First-principles data

According to r2SCAN, Sr3YScAs4 (space group P21/m) has an energy of formation of -1.5 eV per atom. According to PBEsol+DMFT at 600 K with U = 5.2 eV and a fixed double counting, paramagnetic, Cr2Zn (space group P-3m1) (u: 5.2, double counting: fixed, kelvin: 600) has a paramagnet's gap by DMFT of 0.0 eV, a mass enhancement by DMFT of 1.60, an electronic heat capacity coefficient γ by DMFT, per formula unit of 4.6 mJ/(mol K²), a paramagnet's largest lasting local moment along one axis by DMFT of 0.40 μB and a largest instantaneous local moment along one axis by DMFT of 2.26 μB. At the r2SCAN+rVV10 level, NiTeSe5 (space group P-1) shows a volume of 24 Å³ per atom. At the r2SCAN level, LaPd2VO6 (space group P-1) shows a volume of 14 Å³ per atom. At the r2SCAN level, ScMg2Si2 (space group Cmmm) shows an energy of formation of -0.4 eV per atom. At the HSE06 level, brezinaite (Cr3S4) shows a calculated least direct gap of 0.69 eV. According to r2SCAN, MnRuSi (space group P-62m) has a gain of a spin spiral over the lowest collinear order of 0.0 meV per magnetic atom, a twist of the spin spiral of 0 ° per nm, an angle from collinear of the spiral's nearest spins that turn of 0.00 ° and a share of a twist's cost that competing couplings take away of 45 %. When Rh2S3 (Pbcn) is measured, the formation enthalpy is -260 kJ/mol, or -0.54 eV/atom (298 K, thermochemical tables). At the r2SCAN level, bowieite (Rh2S3) shows an energy of formation of -0.6 eV per atom. According to r2SCAN+rVV10, Sb2B3N3Te2Br2 (space group P321) has a density of 4.57 g/cm³, an energy above competing phases of 23 meV/atom and a cohesive energy of 4.78 eV/atom. According to evGW0, 1T'''-MoS2 (space group P31m) has a calculated band gap of 1.1 eV. At the r2SCAN+rVV10 level, PrZrCl7 (space group P21/c) shows a volume of 30 Å³ per atom. According to r2SCAN, ScTiCoPd4Pt (space group P4/mmm) has a volume of 15 Å³ per atom. According to r2SCAN, BaGa2GeTe5 (space group P-1) has a volume of 37 Å³ per atom. At the r2SCAN+U level, La4Cr4O11 (space group P2/c) shows a bulk modulus of 164 GPa. At the r2SCAN level, Li2PtH6 (space group Fm-3m) shows a volume of 8 Å³ per atom. According to r2SCAN, Ca3Sc (space group P312) (no spin) has a volume of 38 Å³ per atom.